compound	symmetry	system	method	remark	computed band gap [eV]	experiment
InCu	Cmcm	-	DFT-HSE06	-	0.0	-
ordered Cd0.25Mg0.75O	R-3m	-	DFT-r2SCAN	-	3.0	-
In5AlAs2Sb4	P3m1	on the lattice of Ga5AlAs2Sb4	PBEsol+D3(BJ)	-	0.0	-
Sr2AsBr	R-3m	+3.6% (0001) biaxial strain, out-of-plane dimension fixed	PBE0	-	2.7	-
ScHfZn4	P4/mmm	-	DFT-r2SCAN	-	0.0	-
Mg2CoPtCu4	I4/mmm	-	WC	not the ground state	0.0	-
SnGe	P3m1	-	DFT-HSE06	-	0.0	-
YSi2	P6/mmm	[0001] axis strained uniaxially by -0.8%	DFT (LDA)	-	0.0	unstrained YSi2 (phase not stated): band gap = 0 eV (metallic, no gap)
YZrF6	Fm-3m	-	DFT-HSE06	-	0.0	-
GaB	R3m	-	HISS	-	0.0	-
AlBiO3	C2/m	under biaxial strain of +1% in the (001) plane	evGW0@r2SCAN	-	4.2	-
ScNbO4	Pnc2	-	DFT-HSE06	-	4.9	ScNbO4 (monoclinic wolframite-type, P2/c): band gap = 4.8 eV (powder, UV-vis diffuse reflectance)
monoclinic MnV2O6	-	-	DFT-r2SCAN	doubtful	0.7	band gap = 1.31 eV (powder, diffuse reflectance)
Ba2Cu	I4/mmm	on the lattice of Ba2Ag	r2SCAN+SOC	-	0.0	-
GdTeSe2O	P4/nmm	keeping the LaTeSe2O lattice	DFT-HSE06	-	0.0	-
L12 Pt3In	Pm-3m	under biaxial strain of -0.8% in the (111) plane	r2SCAN-L	-	0.0	unstrained Pt3In (Cu3Au type, Pm-3m): band gap = 0 eV (a metal, no gap)